Zn6Au3La2 in No. 189 was studied in DFT (r2SCAN), where its ΔHf equals -0.5 eV/atom.
AlAuZr4N2 in No. 187 was studied in DFT (r2SCAN), where its ΔHf equals -1.2 eV/atom.
Ag2Ni3HP3O12 in No. 46 was studied in r2SCAN+U, where its ΔHf equals -1.8 eV/atom.
Within DFT (r2SCAN), TaLiF6 in No. 225 is found to have a ΔHf of -3.5 eV/atom.
W2MnFe3 in P63/mmc was studied in DFT (r2SCAN), where its ΔHf equals 0.1 eV/atom.
Within DFT (r2SCAN), Al2NiFe in No. 123 is found to have a ΔHf of -0.5 eV/atom. Measurements on AlFe0.5Ni0.5 (alloy, Pm-3m) find a formation enthalpy of -89 kJ/mol (high-temperature direct synthesis calorimetry).
AlTiHf2 in No. 123 was studied in DFT (r2SCAN), where its ΔHf equals -0.2 eV/atom.
Co2Na4Rb2O5 in No. 136 was studied in r2SCAN+U, where its ΔHf equals -1.4 eV/atom.
Within DFT (r2SCAN), CrCuSr2O3S in No. 129 is found to have a ΔHf of -2.3 eV/atom.
Pu5NaBr12 in No. 12 was studied in r2SCAN+rVV10, where its ΔHf equals -1.8 eV/atom.
VPbKBr6 in No. 163 was studied in r2SCAN+U+rVV10, where its ΔHf equals -1.2 eV/atom.
PuBi2Na3Te6 in No. 12 was studied in r2SCAN+rVV10, where its ΔHf equals -0.9 eV/atom.
Within DFT (r2SCAN), CsNaCeO3 in P21/m is found to have a ΔHf of -2.5 eV/atom.
Within DFT (r2SCAN), Heusler Pd2ZrAl in Fm-3m is found to have a ΔHf of -0.8 eV/atom.
PbAg2Cs2F6 in No. 12 was studied in DFT (r2SCAN), where its ΔHf equals -2.1 eV/atom.
PuLiBr5 in No. 15 was studied in r2SCAN+U, where its ΔHf equals -1.6 eV/atom.